First-principles data

SrCoPO$_2$ [No. 123] / DFT-PBEsol / magnetic moment per atom 0.2 μB/atom
Sr$_5$Ta$_2$V$_2$O$_{15}$ [No. 164] / PBE+U / magnetic moment per atom 0.0 μB/atom
Fe$_3$O$_4$ (triiron tetraoxide) [No. 216] / DFT-PBE / magnetic moment per atom 1.3 μB/atom [experiment: Fe3O4 (magnetite, Fd-3m): saturation moment per atom = 0.586 μB (0 K)]
Ag$_3$Co$_3$Sn$_2$ [No. 99] / revPBE / magnetic moment per atom 0.5 μB/atom
CaCoF$_4$ [No. 15] / PBE+U / magnetic moment per atom 0.0 μB/atom
CoRh [No. 12] / DFT-PBE / magnetic moment per atom 1.1 μB/atom
Pb₂HfRuO₆ [#123], at 6 GPa / DFT-HSE06 (remark: doubtful: the cells may be in different spin or electronic states, so their differences needn't come from the stated change) / magnetic moment per atom 0.2 μB/atom
DyScTe$_2$ [No. 166] / SCAN / magnetic moment per atom 1.1 μB/atom
Sr$_2$Fe$_2$Zn$_5$F$_{18}$ [No. 2] / DFT-r2SCAN / magnetic moment per atom 0.3 μB/atom
Ca$_2$GdBiO$_6$ [No. 225] / PBE+U / magnetic moment per atom 0.7 μB/atom
Sc2NiSe4 [Fd-3m] / DFT-PBEsol (remark: not the ground state) / magnetic moment per atom 0.2 μB/atom
FeCl$_2$ (iron dichloride), freestanding sheet, fixed FeBr$_2$ cell / WC / magnetic moment per atom 1.3 μB/atom
CrTiN2 [R-3m] / DFT (LDA) / magnetic moment per atom 0.5 μB/atom
NaLiFeF$_4$ [No. 74] / PBE+U / magnetic moment per atom 0.6 μB/atom
Co$_3$Cu$_2$ [No. 156] / DFT-PBEsol / magnetic moment per atom 1.0 μB/atom
Li2CuTi [P4/mmm], at 16 GPa / DFT-PBE (remark: doubtful) / magnetic moment per atom 0.1 μB/atom
HfWTi2O8 [Cmm2] / DFT-PBEsol / magnetic moment per atom 0.1 μB/atom
Ru3Co2Ni [P-3m1], on the lattice of Fe3Co2Ni / DFT-PBE / magnetic moment per atom 0.5 μB/atom
MnFePtCo [No. 99], uniaxial [001] strain of -4.5% / DFT-PBE / magnetic moment per atom 2.2 μB/atom
Fe5Co4Ni [P4/mmm] / DFT-PBEsol (remark: doubtful) / magnetic moment per atom 2.1 μB/atom [experiment: Fe5Co4Ni (alloy, Im-3m): saturation moment per atom = 2.126 μB (300 K, VSM saturation at room temperature)]
Li2AgMnO3 [P42/mnm] / PBE+U / magnetic moment per atom 0.5 μB/atom
LaCrGe$_3$ [No. 194], under biaxial strain of -3% in the (0001) plane, other dimensions fixed / DFT-PBEsol / magnetic moment per atom 0.2 μB/atom [experiment: unstrained LaCrGe3 (hexagonal, P63/mmc): saturation moment per atom = 0.25 μB]
orthorhombic RbK₂Ni₂O₄ [#63] / PBE+U / magnetic moment per atom 0.1 μB/atom
CaFeO2 [P4/mmm], on the lattice of CaCuO2 / DFT-PBEsol / magnetic moment per atom 0.7 μB/atom